Simulation summary

Q: What does r²SCAN0 give for Ag2ZnSnS3Se [Cm]?
A: The V/N is 23.6 Å³ per atom.

Task: estimate the r²SCAN+rVV10 result for perovskite LaNiO$_3$ [R$\bar{3}$c].
Answer: V/N 11.1 Å³ per atom
In the lab, it shows a volume of 11.30 Å³/atom (diffraction).